First-principles data

Sr3HfTiO7 in I4mm, +2.4% biaxial strain in the (001) plane
functional: DFT (LDA)
calculated band gap: 1.7 eV

rock-salt SrO in Fm-3m
functional: GW (G0W0@PBE)
calculated band gap: 4.9 eV
measured: band gap = 5.7 eV

GeS in P6_3mc, at 2 GPa
functional: DFT-HSE06
calculated band gap: 0.7 eV
measured: GeS (Pnma) at ambient pressure: band gap = 1.59 eV (single crystal, room-temperature absorption)

CsLaNF in R3m, -3% uniaxial strain along [11-20]
functional: HSE06@PBE
calculated band gap: 2.5 eV

chalcopyrite MgSiP2 in I-42d, -1.6% uniaxial strain along [001]
functional: SCAN
calculated band gap: 1.5 eV
measured: unstrained MgSiP2 (chalcopyrite, I-42d): band gap = 2.34 eV (UV-vis-NIR transmittance)

SnSe in Cmcm, -1.5% uniaxial strain along [100], other dimensions held
functional: rVV10
remark: doubtful: the k-points may have missed a band edge, or a crossing of bands
calculated band gap: 0.3 eV
measured: unstrained SnSe (orthorhombic, Pnma): band gap = 0.9 eV

CuAuBrI in Pmm2, on the lattice of CuAuClI
functional: SCAN
remark: doubtful: the gap is so narrow that the bands may be crossed or inverted
calculated band gap: 0.1 eV

NiSb2Te4, sheet
functional: DFT-PBEsol
calculated band gap: 0.0 eV

SrSc2B2O7 in R32, on the lattice of BaSc2B2O7
functional: DFT-HSE06
calculated band gap: 5.8 eV

HfTiSe4, sheet
functional: optB88-vdW
calculated band gap: 0.0 eV

InGa3Al2N6 in P3m1, +0.75% biaxial strain in the (0001) plane
functional: PBE0@PBE
calculated band gap: 2.9 eV

Sr2AlTaO6 in P4/mmm, at 8 GPa
functional: HSE06@PBE
calculated band gap: 2.9 eV

Pb2TeSe in Pmc21
functional: DFT-HSE06
remark: doubtful: differences from other cells or methods may come from unequal k-meshes, smearings or other settings
calculated band gap: 0.7 eV
measured: PbSe0.5Te0.5 (alloy, Fm-3m): band gap = 0.3 eV (300 K, optical gap)

InGa3N4 in P3m1
functional: GW (G0W0@PBE)
calculated band gap: 1.2 eV
measured: InGa3N4 (alloy, P63mc): band gap = 2.55 eV (film, 105 nm, 295 K, optical transmission)

PbGeCSi in P3m1
functional: B3PW91
remark: doubtful: the step to a band edge, which was taken from another method's bands, may not hold here
calculated band gap: 0.0 eV

Cs2HgF4 in I4/mmm
functional: PBE+D3(BJ)
calculated band gap: 2.3 eV

In4Ga2PSb5 in P3m1
functional: DFT-HSE06
calculated band gap: 0.0 eV

In2PI in P-6m2, at 1 GPa
functional: TASK
calculated band gap: 0.8 eV

GeSiO4 in P2_1, -1.2% biaxial strain in the (100) plane
functional: TPSS
calculated band gap: 4.1 eV

Sb2SSeTe, 2D sheet
functional: HSE06@PBE
calculated band gap: 1.4 eV

SnS2, 2D sheet
functional: MS2
calculated band gap: 2.1 eV

Si4Ge3Sn in Cm, +0.8% uniaxial strain along [010]
functional: GFN1-xTB (tight binding)
calculated band gap: 0.0 eV

CsKPdBr4 in Pmmm
functional: DFT (LDA)
calculated band gap: 1.2 eV

CsPbI3 in P4/mbm
functional: PBE+D3(BJ)
calculated band gap: 1.5 eV